Computed values

formula & space group & system & theory & remark & result & measured \\
\hline
AgMnS2 & P63/mmc & - & MACE-MPA-0 (machine-learned potential) & - & elastic stiffness constant C$_{44}$ 14.25 GPa; VRH Poisson's ratio 0.279; polycrystalline longitudinal sound velocity 3.711 km s⁻¹; transverse wave speed c$_{T}$ in a polycrystalline solid 2.054 km s⁻¹; elastic-constant Debye temperature T$_{D}$ 258.5 K & - \\
Cu$_{2}$AgPt & Pmm2, No. 25 & - & SevenNet-0 (machine-learned potential) & - & Voigt–Reuss–Hill shear modulus 35.63 GPa; aggregate Young's modulus Y (VRH) 98.64 GPa; VRH Poisson's ratio 0.384; polycrystalline longitudinal sound velocity 3.937 km s⁻¹; transverse wave speed c$_{T}$ in a polycrystalline solid 1.708 km s⁻¹; elastic-constant Debye temperature T$_{D}$ 234.9 K & - \\
Co$_{2}$Pd$_{3}$ & Cmmm, No. 65 & - & hybrid DFT (HSE06) & - & computed energy band gap 0.0 eV & - \\
CaB6 & Pm-3m & - & hybrid DFT (HSE06) & - & average volume per atom 10 Å3/atom & volume = 10.17 Å³/atom (diffraction) \\
TiScN & P$\bar{6}$m2, No. 187 & at a pressure of 10 GPa & DFT (LDA) & doubtful: the average over energy may be far from the value at the Fermi level itself, and can even change the other way & electronic density of states near the Fermi level (within about 0.2 eV) 0.444 states/eV per atom & - \\
rhombohedral LaAlO3 & R-3c & +4.5% shear strain between [0001] and [11-20] & PET-OMat-S (machine-learned potential) & - & total energy per atom referenced to zero strain 5.756 meV atom⁻¹; shear stress component 4.195 GPa & - \\
Mn$_{3}$As & Pm$\bar{3}$n, No. 223 & - & MS-PBEl & - & electronic density of states near the Fermi level (within about 0.2 eV) 0.383 states/eV per atom; spin polarisation near the Fermi level -2.19 %; maximum spin magnetic moment on a single atom 1.969 μB & - \\
Pd$_{9}$Fe$_{2}$Hf & P4/mmm, No. 123 & - & AM05 & doubtful: it includes the strain energy of another functional's geometry & E$_{f}$ -0.3 eV/atom & - \\
C$_{2}$H$_{6}$Zn & P2$_{1}$/c, No. 14 & at a pressure of 1 GPa & DD-r²SCANH & - & computed lowest direct band-gap energy E$_{dir}$ 7.284 eV & - \\
SrCF & C2/m, No. 12 & - & DFT (LDA) & - & E$_{f}$ -2.0 eV/atom & - \\
CuZn$_{3}$S$_{4}$ & P$\bar{4}$3m, No. 215 & [111] axis strained uniaxially by +3% & PBEsol+DMFT & - & maximum dynamically screened moment of a d shell in the paramagnetic state 0.059 μB; highest instantaneous on-site magnetic moment of the d electrons 0.462 μB; mass enhancement m*/m 1.032 & - \\
Ti6IrBi & Pm-3 & at 1.5 GPa & HISS & - & average volume per atom 17 Å3/atom & - \\
C$_{18}$H$_{18}$Br$_{2}$N$_{2}$O$_{2}$ & P$\bar{1}$, No. 2 & - & rVV10 & - & directionally averaged hole effective mass (harmonic mean) 3.703 m_e & - \\
Rh$_{4}$AgPt$_{3}$ & P2/m, No. 10 & - & DFT (PBEsol) & - & average volume per atom 15 Å3/atom & - \\
Sn$_{6}$Ru$_{5}$Co & C2/m, No. 12 & +2.4% (001) biaxial strain & DFT (r2SCAN) & - & computed energy band gap 0.0 eV & - \\
Rh$_{2}$FeHf$_{3}$ & P4/mmm, No. 123 & - & DFT (r2SCAN) & doubtful & magnetization M 0.2 Bohr magnetons per atom & - \\
LiYbTe2 & Imma & - & DFT (PBEsol) & - & average volume per atom 27 Å3/atom & - \\
RuCrV$_{6}$ & Cmmm, No. 65 & at a pressure of 10 GPa & DFT (r2SCAN) & - & electronic density of states near the Fermi level (within about 0.2 eV) 1.016 states/eV per atom & - \\
PbCd4Se2Te3 & I-4m2 & - & DFT (PBEsol) & - & computed lowest direct band-gap energy E$_{dir}$ 0.782 eV & - \\
Co$_{5}$Ru & P$\bar{6}$2m, No. 189 & - & DFT (PBEsol) & - & magnetization M 1.0 Bohr magnetons per atom & - \\
Cr3Sn & Pm-3n & on the lattice of Cr3Al & LAK & - & computed energy band gap 0.0 eV & - \\
Nb3Ru3Ge2Si & P31m & - & DFT (PBEsol) & - & electronic density of states near the Fermi level (within about 0.2 eV) 0.612 states/eV per atom & - \\
Ga2AlB2P5 & R3m & +1% uniaxial strain along [0001] & DFT (r2SCAN) & - & unit-cell edge length a 3.597 Å; unit cell dimension c 45.21 Å; theoretical density 3.372 g/cm^3; average distance from each atom to its closest neighbor 2.143 Å; min. Ga–1NN distance 2.274 Å; longest Ga bond length in the first coordination shell 2.349 Å & - \\
molybdenum oxydibromide & C2/m, No. 12 & +3.6% (100) biaxial strain & PBEsol+DMFT & - & maximum dynamically screened moment of a d shell in the paramagnetic state 0.348 μB; highest instantaneous on-site magnetic moment of the d electrons 1.746 μB; mass enhancement m*/m 1.353 & - \\
SnCoCuAg & Pmmm, No. 47 & - & r²SCAN+rVV10 & - & average volume per atom 15 Å3/atom & - \\
AuAg$_{9}$ & P4/m, No. 83 & - & SevenNet-0 (machine-learned potential) & - & Voigt–Reuss–Hill shear modulus 15.07 GPa; aggregate Young's modulus Y (VRH) 42.93 GPa; elastic stiffness constant C$_{11}$ 111.4 GPa; elastic stiffness constant C$_{12}$ 84.54 GPa; elastic stiffness constant C$_{13}$ 87.57 GPa; elastic stiffness constant C$_{33}$ 108.4 GPa & - \\
C$_{16}$H$_{8}$F$_{6}$O$_{6}$S$_{2}$ & P$\bar{1}$, No. 2 & at a pressure of 6 GPa & PET-OMAD-S+D3(BJ) (machine-learned potential) & - & average volume per atom 9 Å3/atom & C16H8F6O6S2 (P-1) at ambient pressure: volume = 11.34 Å³/atom (100 K, diffraction) \\
C$_{7}$H$_{7}$NO$_{3}$S & P$\bar{1}$, No. 2 & at a pressure of 4 GPa & GW (G₀W₀@r²SCAN) & - & computed energy band gap 3.8 eV & - \\
Pt$_{3}$BaSi & P4/nmm, No. 129 & - & DFT (LDA) & - & electronic density of states near the Fermi level (within about 0.2 eV) 0.246 states/eV per atom & - \\
ZrSiC$_{2}$ & P$\bar{4}$m2, No. 115 & - & hybrid DFT (HSE06) & without LO-TO splitting & highest Γ-point phonon frequency 763 cm^-1 & - \\
Ni$_{3}$PdFeCu$_{3}$ & P4mm, No. 99 & - & DFT (r2SCAN) & doubtful: it includes the strain energy of another functional's geometry & E$_{f}$ 0.0 eV/atom & - \\
copper manganese tin sulfide & Aem2, No. 39 & - & SevenNet-l3i5 (machine-learned potential) & without LO-TO splitting & highest Γ-point phonon frequency 340 cm^-1 & - \\